At the MACE-MPA-0 (machine-learned potential) level, PbNbO3 (Pm-3m, No. 221) shows a compression modulus of 176 GPa.
At the PET-OMAD-S (machine-learned potential) level, L12 AuAg3 (Pm-3m, No. 221) shows a compression modulus of 123 GPa.
According to MACE-MPA-0 (machine-learned potential), MnFeCo2Ni4 (Pmm2, No. 25) has a compression modulus of 179 GPa.
At the GGA-PBEsol level, GaAl2Sb2As (P3m1) shows a compression modulus of 56 GPa.
According to MACE-MPA-0 (machine-learned potential), Pb3GeSn2 (Imm2, No. 44) has a compression modulus of 28 GPa.
According to PET-OMat-S (machine-learned potential), CuInTe2 (R-3m) has a compression modulus of 57 GPa. Experimentally, CuInTe2 (I-42d) has a bulk modulus of 36 GPa.
According to PET-OMAD-S (machine-learned potential), rock-salt VN (Fm-3m, No. 225) has a compression modulus of 322 GPa. Experiment gives VN (Fm-3m) a bulk modulus of 267.7 GPa (film, from elastic constants measured by line-focus acoustic microscopy).
At the PET-OMat-S (machine-learned potential) level, FeCo2Mn (Pmmm) shows a compression modulus of 110 GPa.
According to MACE-MPA-0 (machine-learned potential), InAlS3 (R-3c, No. 167) has a compression modulus of 76 GPa.
At the PET-OMat-S (machine-learned potential) level, RuNi3Si2 (P-3m1, No. 164) shows a compression modulus of 222 GPa.
At the MACE-MPA-0 (machine-learned potential) level, Bi2RuFeO6 (R3, No. 146) shows a compression modulus of 101 GPa.
According to GGA-PBE, TiSiO4 (Cmmm, No. 65) has a compression modulus of 236 GPa.
At the PET-OMat-S (machine-learned potential) level, BAl3N2P2 (Pm, No. 6) shows a compression modulus of 134 GPa.
At the GGA-PBEsol level, RuNbO4 (Cmmm, No. 65) shows a compression modulus of 258 GPa.
At the PET-OMat-S (machine-learned potential) level, ThRu2Si2 (I4/mmm, No. 139) shows a compression modulus of 162 GPa.
At the GFN1-xTB (tight binding) level, HfTi6N7 (I4/mmm, No. 139) shows a compression modulus of 227 GPa.
At the GGA-PBE level, CsCl-type ZrRu shows a compression modulus of 183 GPa.
According to PET-OMat-S (machine-learned potential), SnGe (P63/mmc, No. 194) has a compression modulus of 45 GPa.
At the SevenNet-0 (machine-learned potential) level, Hf2V2WMo (C2/m) shows a compression modulus of 175 GPa.
According to PET-OMAD-S (machine-learned potential), Hf3Si3N8 (P31c, No. 159) has a compression modulus of 161 GPa.
At the LDA level, TiAs (Fm-3m, No. 225) shows a compression modulus of 137 GPa.
At the r²SCAN level, wurtzite MgO (lattice fixed to that of ZnO) shows a compression modulus of 125 GPa. Measurements on unstrained MgO (rock-salt, Fm-3m) find a bulk modulus of 167 GPa (extrapolated to the athermal limit).
At the SevenNet-0 (machine-learned potential) level, BaMnIrAs2 (I-4m2, No. 119) shows a compression modulus of 55 GPa.
According to PET-MAD-S 1.6 (machine-learned potential), CuIn2SbS2 (I-4m2) has a compression modulus of 57 GPa.